First-principles data

ilmenite cadmium metastannate (No. 148), +2% [112̄0] uniaxial strain, lateral dimensions fixed by GGA-PBEsol => calculated minimum direct energy gap 1.056 eV; vs experiment: unstrained CdSnO3 (ilmenite, R-3): band gap = 3.07 eV
Ge₂SSe (No. 160) by HSE => calculated minimum direct energy gap 1.696 eV; vs experiment: Ge2SSe (alloy, Pnma): smallest direct gap = 1.38 eV (polarised absorption and photoreflectance)
C₆H₁₂ (No. 14), at 2 GPa by DD-RSH-CAM => calculated minimum direct energy gap 10.83 eV
Mg₂AgAlTe₄ (No. 121), -1.5% (100) biaxial strain by HSE => calculated minimum direct energy gap 2.649 eV, reciprocal of the direction-averaged inverse hole effective mass 0.473 m₀, energy relative to the unstrained structure 1.778 meV per atom, avg. in-plane stress (+ = tension) -0.691 GPa
Rb₃KCu₂Sb₂ (No. 6), -3.6% [100] uniaxial strain by HSE => calculated minimum direct energy gap 1.766 eV
PbCd₂Se₃ (No. 11) by LDA => calculated minimum direct energy gap 0.723 eV
Cs₂BaCd₂Se₄ (No. 12), in the Cs₂BaCd₂Te₄ lattice by HSE => calculated minimum direct energy gap 2.292 eV
BaCaHf₂O₆ (No. 225) by HSE => calculated minimum direct energy gap 5.249 eV
Al4InP2Sb3 (Imm2), -0.75% uniaxial strain along [001] by HSE => calculated minimum direct energy gap 1.400 eV, energy relative to the unstrained structure 0.304 meV per atom, σ_uniaxial (tensile > 0) -0.489 GPa
Sr₂GaSiAs (No. 11) by MS2 (remark: doubtful: the gap is so narrow that the bands may be crossed or inverted) => calculated minimum direct energy gap 0.615 eV
GeSb₂S₄ (No. 119), in the GeSb₂Se₄ lattice by optB88-vdW (remark: doubtful: the gap is so narrow that the bands may be crossed or inverted) => calculated minimum direct energy gap 0.059 eV
fergusonite LuNbO4 (C2/c), +2% uniaxial strain along [010] by r2SCAN+SOC => calculated minimum direct energy gap 4.152 eV